Computed values

| Crystal | Symmetry | Case | Functional | Remark | Result | observed |
|---|---|---|---|---|---|---|
| LiRhIrSi2 | P4/nmm | - | r²SCAN | - | density 7.65 g cm⁻³; energy above the convex hull of competing phases 40 meV per atom; Fermi-level density of states 0.41 per eV per atom | - |
| Sb3TeI7 | P3m1 | (0001) surface | r2SCAN+rVV10 | - | semi-local DFT electron affinity (EA) 4.31 eV; ionization potential (semilocal DFT) 5.98 eV | - |
| Ir$_2$RuSi | I4/mcm | - | r²SCAN | - | net spin moment 0.00 Bohr magnetons per atom | - |
| cubic ZnSe | - | - | r²SCAN | - | ε$_∞$ (r2SCAN) 6.39 | electronic permittivity = 5.9 (cubic) |
| Na3ScV2O8 | C2/m | - | HSE06 | - | computed min. direct gap 4.81 eV | - |
| cubic LaCoO$_3$ | Pm$\bar{3}$m | element: O, temperature: 1200, vacancies: 2 | PET-MAD corrected by r2SCAN+U, by classical dynamics | an upper limit | log10 O self-diffusivity (or upper limit) in MD simulations with a DFT-corrected force field at T = 1200 K and 2% O-site vacancy concentration -8.46 cm²/s; log O-ion conductivity (or upper bound) at 1200 K with 2% O vacancies -2.95 log₁₀ of S/cm | - |
| RbBr$_2$F | P4/nmm | - | r²SCAN | - | volume 30.2 A^3/atom | - |
| BaMgPt | Pnma | (001) surface | r²SCAN | - | WF 2.15 eV | - |
| BaAuGa$_3$ | I4mm | - | r²SCAN | - | volume 22.6 A^3/atom | - |
| YSF | P2$_1$3 | - | an estimate of Ce³⁺'s light (PBEsol ΔSCF and a learned potential's force constants) | - | predicted Stokes shift ΔS of the Ce³⁺ activator 0.21 eV; estimated FWHM of each of the two Ce³⁺ emission bands at 300 K 180 meV | - |
| GaInPSb on InAs at −1.5% strain, cation first | - | - | VASP (PBE) | positive if it keeps its carrier in the second material | valence band discontinuity -0.233 eV; conduction band offset (CBO) 0.328 eV | - |
| Si: silicon with 1 C, 1 P and 1 H added, and 1 Si removed, in charge state +2, structure 6e0808 | - | - | r²SCAN | - | energy referenced to the starting point 0.01 eV | - |